crystal, space group, method, atomic volume [A^3/atom], experiment
hexagonal Zr₃Ti₂Pt₃, "P6₃/mcm, #193", r2SCAN, 18.4, -
V12Sn3Bi, Pmmm, r2SCAN, 15.4, -
V4C3As, P63/mmc, r2SCAN, 10.3, -
orthorhombic Na₃Ac₂(BO₃)₃, "Amm2, #38", r2SCAN, 13.5, -
monoclinic Cs₃TbEr₂S₆, "C2/m, #12", r2SCAN+rVV10, 28.2, -
double perovskite calcium magnesium tungstate, -, r2SCAN, 11.6, "volume = 11.60 Å³/atom (293 K, diffraction)"
BaRh4As2, P42/mnm, r2SCAN, 17.5, -
monoclinic Cs₃NdBi₂Te₆, "C2/m, #12", r2SCAN+rVV10, 40.8, -